DFT results

Crystal, Symmetry, Case, Functional, Result, measured
cadmium metasilicate, Cm, -, B3LYP, calculated lowest direct bandgap 1.575 eV, "CdSiO3 (P21/c): band gap 5.1 eV (powder, 10 K, synchrotron UV-VUV luminescence excitation edge)"
alpha-Si3N4, P31c, -1.6% biaxial strain in the (0001) plane, GGA-PBEsol, mean atomic volume 10 Å³/atom, unstrained Si3N4 (P31c): volume 10.49 Å³/atom (diffraction)
Au₂CuInSn₄, P2/m, -, r²SCAN, density of states within about 0.2 eV of the Fermi energy 0.393 states/eV per atom, -
InO₇ScZn₄, P6₃/mmc, +3% biaxial strain in the (0001) plane, r²SCAN, mean atomic volume 13 Å³/atom, -